Q: What does PET-OMAD-S (machine-learned potential) give for AlBP₂ (P-4m2)?
A: The cell volume per atom is 15.7 Å^3/atom.

Task: estimate the DFT (r2SCAN) result for AgAl (P2/m).
Answer: cell volume per atom 16.4 Å^3/atom
When AgAl (R-3m) is measured, the volume is 17.18 Å³/atom (diffraction).

Q: What does PET-OMat-S (machine-learned potential) give for SrCa3O4 (Pm-3m)?
A: The cell volume per atom is 15.1 Å^3/atom.

Task: estimate the DFT-PBEsol result for chalcopyrite Ga₀.₅Al₀.₅N.
Answer: cell volume per atom 10.9 Å^3/atom

Task: estimate the DFT-PBEsol result for layered LiRhO₂ (+1.6% strain applied along the [11-20] axis).
Answer: cell volume per atom 9.4 Å^3/atom

Task: estimate the DFT (LDA) result for TiMoN (I4₁md).
Answer: cell volume per atom 11.6 Å^3/atom

Task: estimate the DFT-PBEsol result for B1 lithium hydride.
Answer: cell volume per atom 7.8 Å^3/atom
As measured, it has a volume of 8.45 Å³/atom (diffraction).

Q: What does DFT-PBE give for LAO (LaAlO₃) (P-6m2)?
A: The cell volume per atom is 17.0 Å^3/atom.
In experiments on LaAlO3 (Pm-3m), the volume is 11.11 Å³/atom (diffraction).

Task: estimate the PET-MAD-S 1.6 (machine-learned potential) result for SnSi2 (I-4m2).
Answer: cell volume per atom 24.7 Å^3/atom

Q: What does r2SCAN+rVV10 give for indium (In) (I4/mmm) (P = 2 GPa)?
A: The cell volume per atom is 24.8 Å^3/atom.
In the lab, In (I4/mmm) at ambient pressure shows a volume of 26.02 Å³/atom (diffraction).

Task: estimate the PET-OMAD-S (machine-learned potential) result for niobium nitride (NbN) (I4₁md).
Answer: cell volume per atom 10.7 Å^3/atom
In the lab, NbN (Fm-3m) shows a volume of 10.50 Å³/atom (diffraction).

Q: What does DFT-PBEsol give for PbCdSe₂ (R-3m)?
A: The cell volume per atom is 25.3 Å^3/atom.